First-principles data

r2SCAN+DMFT at 600 K, paramagnetic predicts that CaRuO3 (Pnma) has a PM-phase electronic gap within DMFT of 0.0 eV. Experiment gives CaRuO3 (Pnma) a band gap of 0 eV (a metal, no gap).
r²SCAN gives Sc7Ge2Te2 (C2/m, monoclinic) (remark: the magnetic order is undecided) a largest site-resolved magnetic moment of 0.29 μB, a J_s of 0.07 T, an absolute value of the spin polarization at E_F of 15 % and a ferromagnetic stabilization energy relative to the lowest competing magnetic order of 2 meV per magnetic atom.
r²SCAN predicts that titanium gallium carbide (Ti3GaC) (Cmcm, orthorhombic) has a cell volume per atom of 14 Å^3/atom.
r²SCAN gives zirconium iron germanide (ZrFe3Ge2) (P63/mmc, hexagonal) an E_AFM − E_FM at the same geometry of -51.4 meV per magnetic atom, a change in E_AFM − E_FM per 1% volume expansion of -0.16 meV per magnetic atom, a ratio of local moment magnitudes in the ferromagnetic state to those in the antiferromagnetic state of 1.00 and a (V_↑↑ − V_↑↓)/V_↑↓ of -0.07 %.
r²SCAN predicts that the (111) surface of Ni3Cu (I4/mmm) has a γ_surf of 2.3 J/m^2.
r2SCAN+rVV10 predicts that TiSn2O4 (P42/mbc) has a cell volume per atom of 15 Å^3/atom.
HSE06 predicts that CoAl3O6 (R3) has a calculated min. direct gap of 4.88 eV, a ρ_calc of 4.63 g/cm^3 and a formation energy with respect to competing phases of 31 meV atom⁻¹.
HSE06 predicts that BaSi(PO4)2 (C2/m, monoclinic) has a calculated band gap of 7.4 eV.
DFT (HSE06) gives iron(II) titanate (FeTiO3) (Cc, monoclinic) an E_g (HSE06 starting point for G₀W₀) of 2.27 eV.
r2SCAN+rVV10, quasi-harmonic to first order gives calcium thorium nitride (CaTh3N4) (Pm-3m, cubic) a r²SCAN orientation-averaged coefficient of linear thermal expansion at 300 K of 6.6 10⁻⁶/K, a r²SCAN mean coefficient of linear thermal expansion (CLTE) between 300 and 1000 K of 7.2 10⁻⁶/K, an average Grüneisen parameter at 300 K (r2SCAN) of 1.53 and a constant-volume thermal pressure coefficient at 300 K from the r2SCAN functional of 3.38 MPa/K.
PBEsol+DMFT at 600 K with a fixed double counting, paramagnetic predicts that hafnium titanium carbide (HfTi2C3) (Immm, orthorhombic) (double counting: fixed, bands: pbesol, kelvin: 600) has a DMFT spectral gap in the paramagnetic state of 0.0 eV, a DMFT quasiparticle mass enhancement m*/m_b of 1.03, an electronic specific heat coefficient γ per formula unit from dynamical mean-field theory of 2.2 mJ/(mol K²), a largest long-lived local moment along one axis in paramagnetic DMFT of 0.03 μB and a largest instantaneous local magnetic moment along one axis from DMFT of 1.48 μB.
r²SCAN predicts that HfZrC (Imma) has a formation energy of -0.8 eV atom⁻¹.